First-principles data

| formula | symmetry | system | theory | remark | work function [eV] | expt. |
|---|---|---|---|---|---|---|
| Co2GaAl | Fm-3m | (110) surface, 8.0 Å film | HSE06 | doubtful: the cells may be in different spin or electronic states, so their differences needn't come from the stated change | 4.73 | - |
| CoMnS3 | P21/m | (010) surface, 6.5 Å film | LDA | doubtful | 5.32 | - |
| Y3ZnN | Cmcm | (100) surface, 3.5 Å film | r2SCAN | - | 2.77 | - |
| HfZr$_{4}$Zn | P4/mmm, No. 123 | (110) facet, 4.4 Å film | optB88-vdW | - | 4.20 | - |
| Nb$_{4}$NiP | P4/mcc, No. 124 | (101) facet, 3.8 Å film | HSE06 | - | 3.94 | - |
| Sc$_{3}$In$_{2}$Se$_{6}$ | C2/m, No. 12 | (010) facet, 17.3 Å film | LDA | - | 5.10 | - |
| Mn$_{2}$ZrGe$_{2}$ | I4/mmm, No. 139 | (100) facet, 5.6 Å film | r²SCAN+rVV10 | - | 4.55 | - |
| Mg$_{3}$Y$_{3}$CuSi$_{2}$ | P$\bar{6}$2m, No. 189 | (10$\bar{1}$0) facet, 6.2 Å film | r2SCAN | - | 3.06 | - |
| Al$_{2}$Cu | - | film, in (010) orientation,, about 8 Å thick ({110} on the underlying cubic axes) | rev-vdW-DF2 | - | 4.28 | - |
| RhPdZnGa | F$\bar{4}$3m, No. 216 | (110) facet, 17.0 Å film | r2SCAN | - | 4.89 | - |
| L12 TaCo3 | Pm-3m | (311) surface, 4.3 Å film | HSE06 | doubtful | 4.38 | - |
| body-centered cubic V | - | (111) facet, 7.7 Å film | r²SCAN-L | - | 3.74 | V (Im-3m): work function = 4.3 eV |
| SrMg2PtIn | I4mm | (100) surface, 8.7 Å film | SOGGA | - | 3.34 | - |
| CaAgCuSi$_{2}$ | - | film, in (100) orientation,, about 8 Å thick | HISS | doubtful: the k-mesh, or the interpolation on it, may be too coarse | 4.00 | - |
| YRu$_{2}$GeSi | I4mm, No. 107 | (100) facet, 8.3 Å film | LDA | - | 4.65 | - |
| In$_{2}$AlAs$_{3}$ | P$\bar{3}$m1, No. 164 | (10$\bar{1}$0) facet, 13.6 Å film | r2SCAN | - | 4.58 | - |
| Y$_{4}$Rh$_{2}$Au | R$\bar{3}$m, No. 166 | (10$\bar{1}$1) facet, 12.4 Å film | optB88-vdW | - | 2.41 | - |
| AgAuPdSn | P3m1, No. 156 | (11$\bar{2}$0) facet, 9.2 Å film | HSE06 | - | 4.43 | - |
| FeN$_{2}$ | Pnnm, No. 58 | (010) facet, 4.6 Å film | PBEsol | - | 4.57 | - |
| MoCr | Cmmm, No. 65 | (010) facet, 12.8 Å film | TASK | - | 4.25 | - |
| Rh$_{2}$Pd | P$\bar{3}$m1, No. 164 | (0001) facet, 13.2 Å film | PBEsol | - | 5.41 | - |
| La$_{3}$NiIn$_{3}$Ge$_{2}$ | P$\bar{6}$2m, No. 189 | (10$\bar{1}$0) facet, 19.4 Å film | optB88-vdW | - | 2.67 | - |
| Pt$_{2}$Ag$_{3}$ | I4/mmm, No. 139 | (101) facet, 11.0 Å film | PBEsol | - | 4.85 | - |
| Sr$_{2}$Pd | I4/mcm, No. 140 | (100) facet, 3.7 Å film | SCAN+rVV10 | - | 2.49 | - |